First-principles data

crystal	symmetry	case	theory	remark	volume [Å³ per atom]	expt.
ordered In0.5Ga1.5O3	R3	+0.75% [0001] uniaxial strain	PET-OMAD-S (machine-learned potential)	-	10	-
GeTaCSn	P3m1	-	LDA	-	18	-
Na2LaYO4	C2/m	-3% [100] uniaxial strain	SevenNet-l3i5 (machine-learned potential)	-	15	-
ordered Hg0.5Cd0.5Se	P3m1	-	PET-OMat-S (machine-learned potential)	-	30	-
pilsenite (Bi4Te3)	-	-	r²SCAN+rVV10	-	35	volume 34.22 Å³/atom (diffraction)
ordered Sn0.5Si0.125Ge0.375	P3m1	+3% (0001) biaxial strain	LDA	-	28	-
CaSrNF	R3m	+1% (0001) biaxial strain	vdW-DF-cx	-	17	-
PbSnSSe	Pmm2	-4.5% [001] uniaxial strain	PBEsol	-	26	-
MgZnSi2N4	P2_1	-4.5% [001] uniaxial strain	PBE	-	10	-
VWC2	Pmm2	-	PBEsol	-	10	-
WRe3Se3Te5	P3m1	-	rev-vdW-DF2	-	24	-
NbWV2O8	Pmmm	-	MACE-MPA-0 (machine-learned potential)	-	12	-
MgInAlO4	R3m	-	SevenNet-0 (machine-learned potential)	-	12	-
half-Heusler NbFeBi	F-43m	-	r2SCAN	-	18	-
Ga3PSb2	I-4m2	-	PBEsol	-	26	-
rutile titanium dioxide	-	+1.2% (001) biaxial strain	r2SCAN	-	11	unstrained TiO2 (P42/mnm): volume 10.41 Å³/atom (diffraction)
MgCu2Se2	P-4m2	-	PBE	-	20	-
HfNb3Si4	Pmmm	-	PBEsol	-	16	-
Zr3GeO8	I-42m	-	rigid-ion Morse (force field)	-	11	volume 10.91 Å³/atom (diffraction)
high-temperature clinoenstatite (magnesium metasilicate)	-	-	PET-MAD-S 1.6 (machine-learned potential)	-	11	MgSiO3 (Pbca): volume 10.40 Å³/atom (diffraction)
ordered TiSi0.5Ge0.5	Pmmm	-	r2SCAN	-	15	-
trigonal selenium	P3_221	-	LDA	doubtful: it relaxed to a cell whose proportions differ from the given one's by over 8%	24	volume 27.10 Å³/atom (diffraction)
TiMoTe4	P2_1/m	-1.5% (001) biaxial strain	LDA	-	25	-
copper antimony disulfide	R3m	-	LDA	-	21	CuSbS2 (Pnma): volume 20.69 Å³/atom (diffraction)